Simulation summary

Compound	Space group	System	Method	Remark	Result	measured
Ca2PbIrO6	P21	-	r²SCAN	-	computed smallest direct gap 0.68 eV	-
beta′-CuZn	-	-	r²SCAN	-	mass density 8.61 g/cm^3; cohesive energy E_c 2.79 eV/atom; electronic DOS g(E_F) 0.232 per eV per atom	density = 8.32 g/cm³ (zhanghengite, calculated from X-ray cell)
KNi₂F₈	No. 2	-	r2SCAN+rVV10	-	formation energy per atom -2.07 eV/atom	-
Cs₃V₇O₁₆	No. 8	-	r2SCAN+U	the magnetic order is undecided	net magnetization 0.23 μB/atom	-
ThMgIn	No. 189	-	r²SCAN	-	mass density 7.57 g/cm^3; cohesive energy E_c 3.65 eV/atom; electronic DOS g(E_F) 0.524 per eV per atom	-
KNbF₆	No. 132	-	r²SCAN	-	computed smallest direct gap 6.14 eV	-
CsCH₃	No. 186	start: HSE06	GW (G0W0@HSE06)	-	computed band gap 4.55 eV	-
Sr3CaMn2O8	P4mm	-	r2SCAN+U	-	computed smallest direct gap 1.25 eV	-
Ni₃S₂	No. 198	-	r²SCAN	-	volume per atom 13.7 Å³ per atom	Ni3S2 (R32): volume = 13.60 Å³/atom (diffraction)
K2Mn4GeSe3	Amm2	-	r2SCAN+rVV10	-	volume per atom 23.8 Å³ per atom	-
Li₂MnCrS₄	No. 7	-	GGA-PBE	-	volume per atom 20.5 Å³ per atom	-
KCuTe	No. 194	-	HSE	-	computed band gap 1.60 eV	-
Sm₂TiN₃	No. 164	-	GGA-PBE	-	incompressibility 177 GPa	-
Mn₂Pt₃O₈	No. 12	-	r2SCAN+U+rVV10	-	net magnetization 0.00 μB/atom	-
Fe₃Rh	No. 225	-	GGA-PBE	-	formation energy per atom -0.02 eV/atom	-
InTeF7	P-1	-	r2SCAN+rVV10	-	mass density 4.19 g/cm^3; E_compound − E_competing phases 38 meV/atom; cohesive energy E_c 3.75 eV/atom	-